Computed values

Crystal	Space group	System	observed	Functional	Remark	Result
Re3Se2Te4	P-6m2	-	-	HSE06	-	DOS within ~0.2 eV of E_F 0.388 states/eV per atom; spin polarization around the Fermi energy 84.96 %; maximum local spin moment 0.976 μ_B
MnNi8Cu2	C2/m	-	-	HSE06	-	net magnetic moment μ 0.9 μ_B/atom
Co4NiCu3	R-3m	-	-	r2SCAN	-	DOS within ~0.2 eV of E_F 0.812 states/eV per atom; spin polarization around the Fermi energy -64.34 %; maximum local spin moment 1.865 μ_B
HgSn4S2Te3	I4/mmm	-	-	r2SCAN	-	volume per atom 29 Å³/atom
C16H8N2	P-1	-	a = 3.798, b = 8.391, c = 9.099 Å (103 K, X-ray diffraction, on the paper's own axes)	r²SCAN+D3(BJ)	-	lattice constant b 8.303 Å; c 9.014 Å; theoretical density 1.444 g/cc; average distance from each atom to its closest neighbor 1.170 Å; shortest H nearest-neighbour distance 1.081 Å; longest H bond length in the first coordination shell 1.083 Å
Ti3Mo5	P4/mmm	-	-	r2SCAN	-	E_form -0.1 eV per atom
ordered CdS0.8Se0.2	I4/m	uniaxial strain ∥ [001]: +2%	-	HSE03	-	calculated E_g 0.7 eV
Hf4ZrRh	P4/mmm	-	-	PBEsol	-	lowest ω_opt(Γ) (< 0 if imaginary) 52.85 cm^-1; reflectance at 589 nm 54.72 %; index of refraction at 589 nm 3.216; imaginary part of the refractive index at 589 nm 3.261; index of refraction at 193 nm 1.326; imaginary part of the refractive index at 193 nm 2.340
BaAgAlF6	P312	at 1.5 GPa	-	evGW0@r²SCAN	-	calculated direct band gap 7.196 eV
MgCd2ZnS4	P-42m	-	-	HSEsol	-	volume per atom 23 Å³/atom
LuNiPb	P63mc	-	-	PBEsol	-	DOS within ~0.2 eV of E_F 0.700 states/eV per atom
CsAgBr2Cl	I4/mmm	-	-	TASK	-	calculated E_g 0.0 eV
SrMnIrAs2	F222	uniaxial strain ∥ [001]: +0.8%	-	PBEsol+DMFT	-	calculated E_g 0.0 eV
SmNiSi	I41md	-	-	r2SCAN	-	DOS within ~0.2 eV of E_F 1.455 states/eV per atom; spin polarization around the Fermi energy 58.32 %; maximum local spin moment 5.412 μ_B
InBi	P-6m2	-2% uniaxial strain along [0001]	-	r2SCAN	doubtful: the k-mesh, or the interpolation on it, may be too coarse	c 5.823 Å
C49 zirconium disilicide	-	biaxially strained by +1% in the (010) plane	unstrained ZrSi2 (Cmcm): volume = 16.79 Å³/atom (diffraction)	PBEsol	-	volume per atom 17 Å³/atom
YAl	Cmcm	-	-	HSE06	doubtful: it relaxed to a cell whose proportions differ from the given one's by over 8%	compression modulus 38 GPa
NaNCO	Cmcm	at 8 GPa	-	GLLB-SC	-	m_e* 1.45 m_0
Sc5Tl3	P4/mmm	-	-	MACE-MPA-0 (machine-learned potential)	doubtful: it relaxed to a cell whose proportions differ from the given one's by over 8%	lowest ω_opt(Γ) (< 0 if imaginary) 41.91 cm^-1
gamma-silicon nitride	-	uniaxial strain ∥ [110]: -1.6%	unstrained Si3N4 (c (cubic), Fd-3m): band gap = 4.8 eV	HSE06	-	calculated E_g 4.6 eV
Sr2Cu2BiSb	P-4m2	-	-	HSE06	-	volume per atom 27 Å³/atom
Tl3TeO3F3	R3	-	-	PBEsol	-	strong-absorption onset (α = 10 μm⁻¹) 2.622 eV; reflectance at 589 nm 17.15 %; index of refraction at 589 nm 2.414; imaginary part of the refractive index at 589 nm 0.000; index of refraction at 193 nm 2.083; imaginary part of the refractive index at 193 nm 1.262
Ti6CrSb2	Amm2	at a pressure of 12 GPa	-	PBEsol	-	longest Cr bond length in the first coordination shell 2.378 Å; ΔV/V_0 -7.852 %
stishovite (silica)	-	-	volume = 7.75 Å³/atom (diffraction)	CHGNet 0.3.0 (machine-learned potential)	-	volume per atom 8 Å³/atom